Computed values

crystal; space group; case; measured; functional; remark; result
tetragonal Fe7Ir; #139; neutral vacancy on the Ir sublattice (V_Ir), supercell of 32 atoms; -; PBEsol+DMFT; -; "largest paramagnetic-state d-shell local moment at long times 2.275 Bohr magnetons; maximum instantaneous local moment of a d shell 2.633 Bohr magnetons"
rock-salt SnSe; Fm-3m; -; volume 27.27 Å³/atom (diffraction); PET-MAD-S 1.6 (machine-learned potential); -; V/N 27.4 Å3/atom
trigonal BaY2S3; #164; -; -; DFT (r2SCAN); -; mean density of states in a window of roughly ±0.2 eV centred on EF 0.374 states/eV per atom
Pt2Si; P31m; Sc substituting for Pt (4-fold site), 1 in 18; -; DFT (r2SCAN); -; substitution energy 0.02 eV
Cd7HgS6Te2; P3m1; neutral Te vacancy (site 2 of 2), 48-atom cell; -; WC; -; calculated ε(lowest unoccupied) − ε(highest occupied) 0.000 eV
tetragonal U2Co2Al; #127; Fe replacing Co (Fe_Co), sublattice concentration 1/12; -; DFT (PBEsol); -; substitution energy -0.05 eV
orthorhombic magnesium ditelluride (MgTe2); #58; (010) face, 10.6-Å-thick slab; -; DFT (r2SCAN); -; calculated bandgap energy 0.95 eV
cubic ScZrRuFe(110); #216; 8.9-Å-thick slab; -; DFT (PBEsol); -; surface formation energy 2.24 J/m^2
tetragonal Nb8V; #139; neutral vacancy on the Nb sublattice (v_Nb) (8-fold site), V-rich case, periodic cell with 27 atoms; -; OFR2; doubtful: it includes the strain energy of another functional's geometry; ΔEf 2.84 eV
PbGe4O9; C2; neutral Ge vacancy (site 1 of 3), 28-atom cell; -; DFT (r2SCAN); -; "average outward movement of the atoms coordinating the defect site 0.197 Å; largest host-atom relaxation distance 0.626 Å"
monoclinic Cd4Zn4SSe7; #6; Tl replacing Cd (Tl_Cd) (site 4 of 4), sublattice concentration 1/8; -; HLE16; doubtful: the moment doesn't fit the electron count, so bands are partly filled on this k-mesh; "cell spin magnetic moment 0.783 Bohr magnetons; maximum spin magnetic moment on a single atom 0.162 Bohr magnetons"
NaIn2I3; Immm; (001) surface, 7.2 Å film; -; TM; -; electron affinity χ 3.47 eV